Simulation summary

Compound	Space group	Method	Remark	Debye temperature [K]	experiment
heazlewoodite (trinickel disulphide)	-	hybrid DFT (HSE06)	-	451	-
rutile nickelous fluoride	P4$_{2}$/mnm	HSEsol	-	470	Debye temperature = 461.9 K (rutile, 300 K, from elastic constants, from Hill average sound velocities at room temperature, ultrasonic pulse)
chalcopyrite CdSnP2	I-42d	HSEsol	-	299	Debye temperature = 264 K (chalcopyrite)
YNiGe3	Cmmm	HSE06+D3	-	433	Debye temperature = 236 K (from the heat capacity, on a single crystal)
Ba6Ge25	P4132	HSEsol	perhaps far from converged in the k-mesh	262	Debye temperature = 240 K (type-IX clathrate, heat capacity)
PrNi$_{5}$	P6/mmm	HSEsol	-	327	Debye temperature = 230 K (hexagonal)
gamma-lithium aluminium oxide	-	PBE0	-	700	LiAlO2 (phase not stated): Debye temperature = 676 K (calorimetric, low-temperature heat capacity)
B2 caesium iodide	-	r²SCAN0	-	116	Debye temperature = 116.4 K (CsCl type, 286 K, from elastic constants, Hill average from single-crystal constants, ultrasonic pulse)
indium mononitride	-	HSE06+D3	-	394	Debye temperature = 660 K (298 K)
EuIn2As2	P63/mmc	r²SCANh	-	248	-
marcasite-type iron diselenide	Pnnm	HSE06+D3	-	499	Debye temperature = 366 K (calorimetric, near 0 K, from T^3 law)
EuZn$_{2}$P$_{2}$	P-3m1	HSE06+D3	-	367	-